According to DFT-PBEsol, Ba2MgHgO4 [P2/m] (remark: doubtful) has an electron band mass of 1.16 m0.
According to v2-sregTM, C3H6N10Te3 [P1] (at 2 GPa) has a D(E) averaged from about 0.4 eV below to about 0.4 eV above E_F of 0.136 states/eV per atom.
At the HISS level, Fe7InCN [F-43m] shows a computed band gap of 0.00 eV.
At the DFT-r2SCAN level, La2Zr2O7 (lanthanum zirconate) [C2/m] shows an average volume per atom of 18.2 Å^3/atom. Experiment gives La2Zr2O7 (Fd-3m) a volume of 14.26 Å³/atom (diffraction).
According to DFT-r2SCAN, Fe2Ir3 [C2/m] (spins 120° spiral) has a D(E) averaged from about 0.4 eV below to about 0.4 eV above E_F of 0.884 states/eV per atom and a max. atomic spin moment m_s of 3.059 Bohr magnetons.
According to DFT-r2SCAN, CsMg4SbAs2 [P4/mmm] (+1% biaxial strain in the (100) plane) has a hole conductivity effective mass (directional harmonic mean) of 1.171 m0, a strain energy per atom of 1.091 meV atom⁻¹ and an average in-plane stress (tensile positive) of 0.626 GPa.
According to DFT-HSE06, VMoN2 [Pmm2] has a D(E) averaged from about 0.2 eV below to about 0.2 eV above E_F of 0.351 states/eV per atom and a mean carrier speed at the Fermi energy of 5.438 10⁵ m/s.
According to rVV10, C24H20Si [P-421c] (-0.5% biaxial strain in the (110) plane) has a hole conductivity effective mass (directional harmonic mean) of 2.657 m0, a strain energy per atom of 0.028 meV atom⁻¹ and an average in-plane stress (tensile positive) of -0.097 GPa.
At the r²SCAN+rVV10 level, C4H8Cl2N8Zn [P21/c] (at 6 GPa) shows an electron band mass of 1.92 m0.
According to r²SCAN+D3(BJ), alpha-krypton difluoride (at 0.5 GPa) has an electron band mass of 1.04 m0.
According to r²SCAN+rVV10, R-Nb2O5 [C2/m] (+0.75% biaxial strain in the (100) plane) has an electron band mass of 0.70 m0. In the lab, Nb2O5 (α) shows an electron mass of 4 m_e (oxygen-deficient, n-type, Seebeck effect).
According to DFT-HSE06, Yb3Ag2HgGe3 [Imm2] has a computed band gap of 0.00 eV.